Simulation summary

[r2SCAN meta-GGA] NiHfGe [F-43m], in the HfNiSn lattice: largest spin moment on one atom = 0.000 μB
[GGA-PBEsol] AgTi2 [I4/mmm], -1.5% (001) biaxial strain (remark: doubtful): longest distance from Ti to its first shell of neighbours = 2.901 Å
[GGA-PBEsol] TaRuRhCu [P4mm]: formation energy = -0.28 eV/atom
[GLLB-SC] ordered Mg0.5Zn0.5O [P3m1]: calculated smallest direct gap = 3.965 eV [measured: Mg0.5Zn0.5O (alloy, P63mc): band gap = 4.5 eV (film)]
[PET-OMAD-S (machine-learned potential)] ScAu2 [I4/mmm] (remark: without LO-TO splitting): highest zone-center phonon = 222 cm-1
[GGA-PBEsol] D022 vanadium trialuminide [I4/mmm]: density of states within about 0.2 eV of the Fermi level = 0.206 states/eV per atom, mean Fermi velocity = 2.156 10⁵ m/s, shear modulus (Hill average) = 104.8 GPa, Young's modulus (Hill average) = 246.7 GPa, elastic constant C11 = 236.1 GPa, elastic constant C12 = 100.8 GPa
[PET-OMAD-S (machine-learned potential)] Mo2TaB6 [R-3m]: formation energy = -0.46 eV/atom
[GGA-PBE] antifluorite dirubidium sulfide [Fm-3m] (remark: doubtful): hole mass (harmonic mean over directions) = 2.805 m_e
[GGA-PBEsol] calcium difluoride [Fm-3m], at 10 GPa: lowest optical phonon at the zone centre (negative if imaginary) = 319.1 cm⁻¹, mean lattice thermal conductivity at 300 K = 21.84 W/(m K), mean lattice thermal conductivity at 300 K with a single isotope of each element = 22.08 W/(m K) [measured: CaF2 (cubic, Fm-3m) at ambient pressure: thermal conductivity = 10 W/(m K)]
[PET-OMAD-S (machine-learned potential)] YRbS2 [R-3m]: elastic constant C44 = 26.82 GPa, Poisson's ratio (Hill average) = 0.245, longitudinal speed of sound in a polycrystal = 4.638 km/s, transverse speed of sound in a polycrystal = 2.694 km/s, elastic Debye temperature = 298.9 K
[SevenNet-l3i5 (machine-learned potential)] AlMoWTi [F-43m]: shear modulus (Hill average) = 43.11 GPa, Young's modulus (Hill average) = 120.1 GPa, elastic constant C11 = 218.9 GPa, elastic constant C12 = 172.4 GPa, elastic constant C44 = 65.12 GPa, Poisson's ratio (Hill average) = 0.393
[HSEsol] BeTe [F-43m], +1.6% biaxial strain in the (001) plane: calculated band gap = 2.36 eV [measured: unstrained BeTe (F-43m): band gap = 2.8 eV]
[SCAN] PtZrGe [F-43m] (remark: without LO-TO splitting): highest zone-center phonon = 221 cm-1
[GGA-PBEsol] barium metaantimonate [P-31m]: bulk modulus = 94 GPa
[r2SCAN meta-GGA] LaZn [Pm-3m]: volume = 26.5 Å³/atom [measured: volume = 26.37 Å³/atom (diffraction)]
[GGA-PBEsol] γ-TiAl [P4/mmm], -2.4% uniaxial strain along [110]: resistivity at 300 K = 19.6 μΩ cm [measured: unstrained TiAl (phase not stated): resistivity = 48.5 μΩ cm (fused sample)]